rhombohedral magnesium tin nitride [R3m], +3% biaxial strain in the (11-20) plane, other dimensions held by DFT-LDA -> calculated band gap 0.0 eV [observed: unstrained MgSnN2 (alloy, Fm-3m): band gap = 2.3 eV]
wurtzite cadmium selenide [P6_3mc], +3% uniaxial strain along [0001] by PBEsol+D3(BJ) -> strain energy Es 4.588 meV atom⁻¹, tension-positive uniaxial stress 1.867 GPa
monoclinic HgZn3S4 [Pm], +2% biaxial strain in the (010) plane by GGA-PBEsol -> lowest zone-center optical phonon frequency (negative if imaginary) 34.07 cm^-1
orthorhombic CoCuAl [Fmmm] by GGA-PBE -> total magnetic moment per atom 0.4 μB per atom
Hf3ZrNb2N6 [P3m1] by GGA-PBEsol -> density of electronic states g(E) within roughly 0.4 eV on either side of the Fermi level 0.377 states/eV per atom
trigonal PbGa4Te7 [P-3m1], -4.5% biaxial strain in the (0001) plane by PBE+D3(BJ) -> density of electronic states g(E) within roughly 0.4 eV on either side of the Fermi level 0.438 states/eV per atom, strain energy Es 23.39 meV atom⁻¹, average in-plane stress (σxx + σyy)/2 (tensile > 0) -2.768 GPa
Ru2FeBi [Fm-3m] by SevenNet-l3i5 (machine-learned potential) -> G_VRH 4.49 GPa, modulus of elasticity (Hill average) 13.34 GPa, elastic modulus C11 171.8 GPa, elastic modulus C12 151.4 GPa, elastic modulus C44 2.40 GPa, Poisson's ratio (Voigt–Reuss–Hill average) 0.486
tetragonal LiCoAs [P4/nmm] by MS2 -> density of electronic states g(E) within roughly 0.2 eV on either side of the Fermi level 0.499 states/eV per atom
orthorhombic SrAl2ZrO6 [Imm2], at 3 GPa by rigid-ion Morse (force field) -> atomic volume 10 Å3/atom
tetragonal CuInGeS4 [I-4] by GGA-PBE -> lattice parameter a 5.629 Å, cell length c 10.23 Å, mass density 3.885 g/cm^3, average nearest-neighbor distance 2.307 Å, shortest center-to-vertex distance in the In coordination polyhedron 2.511 Å, longest In–neighbour distance in the first coordination sphere 2.511 Å [observed: CuInGeS4 (tetragonal): density = 4.02 g/cm³ (directly measured density)]
Ba2ZrNbO6 [P4/mmm], -4.5% uniaxial strain along [001], other dimensions held by GGA-PBE -> average nearest-neighbor distance 2.198 Å, shortest center-to-vertex distance in the O coordination polyhedron 1.952 Å, longest O–neighbour distance in the first coordination sphere 2.085 Å
hexagonal niobium nitride [P6_3mc] by GGA-PBEsol -> lattice parameter a 3.155 Å, cell length c 5.968 Å, mass density 6.901 g/cm^3, average nearest-neighbor distance 1.970 Å, shortest interatomic distance involving Nb 1.970 Å [observed: NbN (B1 (NaCl), Fm-3m): density = 8.43 g/cm³]
cubic Mg4TiSnO8 [F-43m] by MACE-MPA-0 (machine-learned potential) -> lowest zone-center optical phonon frequency (negative if imaginary) 149.2 cm^-1
half-Heusler TiPtGe [F-43m], +1.6% biaxial strain in the (001) plane, other dimensions held by GGA-PBEsol -> lowest zone-center optical phonon frequency (negative if imaginary) 185.0 cm^-1, average high-frequency dielectric constant 19.79, long-wavelength refractive index n∞ averaged over polarisation directions 4.449
hexagonal close-packed iridium, -2% biaxial strain in the (0001) plane by GGA-PBEsol (remark: without LO-TO splitting) -> ω_max(Γ) 201 cm^-1
Mg4SSeTe2 [Imm2] by GGA-PBE -> atomic volume 23 Å3/atom
orthorhombic Hg5Se4Te [Imm2] by PET-OMAD-S (machine-learned potential) -> G_VRH 13.15 GPa, modulus of elasticity (Hill average) 36.06 GPa, Poisson's ratio (Voigt–Reuss–Hill average) 0.371, polycrystalline P-wave velocity 2.823 km s⁻¹, polycrystalline transverse sound velocity 1.280 km s⁻¹, θD from elastic constants 138.4 K
tetragonal PtFeCo [I4mm] by GGA-PBE -> total magnetic moment per atom 1.6 μB per atom
orthorhombic GaYN2 [Pmc2_1] by SevenNet-l3i5 (machine-learned potential) -> lowest zone-center optical phonon frequency (negative if imaginary) 87.06 cm^-1
cubic Mg3ZnO4 [Pm-3m], at 5 GPa by HSE06@PBE -> calculated smallest direct gap 5.452 eV
monoclinic Sc4InAl2GaN8 [P2/m], -1% uniaxial strain along [010] by PET-MAD-S 1.6+D3(BJ) (machine-learned potential) -> strain energy Es 1.501 meV atom⁻¹, tension-positive uniaxial stress -4.466 GPa
tetragonal LiBeAs [P4/nmm] by r2SCAN meta-GGA -> calculated band gap 1.4 eV
hexagonal diamond silicon [P6_3/mmc], +1.2% uniaxial strain along [1-100] by GGA-PBEsol (remark: without LO-TO splitting) -> ω_max(Γ) 501 cm^-1 [observed: unstrained Si (4-layer polytype, P63/mmc): highest zone-centre phonon = 516 cm⁻¹ (powder, Raman at room temperature)]
zirconium silicon telluride, isolated sheet by WC (remark: doubtful: differences from other cells or methods may come from unequal k-meshes, smearings or other settings; without LO-TO splitting) -> ω_max(Γ) 331 cm^-1
rhombohedral LaSbRu2O6 [R3] by rSCAN (remark: doubtful: it includes the strain energy of another functional's geometry) -> formation energy from the elements -1.7 eV atom⁻¹
Ba2Ag2CSe [P-6m2], at 1 GPa by RPBE (remark: doubtful) -> density of electronic states g(E) within roughly 0.2 eV on either side of the Fermi level 0.081 states/eV per atom
orthorhombic TiTaSi2 [Pmm2] by AM05 (remark: doubtful: it includes the strain energy of another functional's geometry) -> formation energy from the elements -0.5 eV atom⁻¹
orthorhombic SnHgSeTe [Pmm2] by GGA-PBEsol -> polycrystalline transverse sound velocity 1.442 km s⁻¹, θD from elastic constants 159.2 K
rhombohedral Ga2NAs [R3m] by PBE+D2 -> calculated band gap 0.0 eV
rock-salt sodium hydride by GGA-PBEsol -> average high-frequency dielectric constant 3.260, long-wavelength refractive index n∞ averaged over polarisation directions 1.806, double refraction (ne − no) 0.000 [observed: refractive index = 1.47 (at 589 nm, 298 K)]
K3ClBr2 [P-6m2], on the lattice of Tl3ClBr2 by GGA-PBEsol (remark: without LO-TO splitting) -> ω_max(Γ) 172 cm^-1
SC16 gallium arsenide [Pa-3], at 2 GPa by GGA-PBEsol -> atomic volume 20 Å3/atom [observed: GaAs (F-43m) at ambient pressure: volume = 22.59 Å³/atom (diffraction)]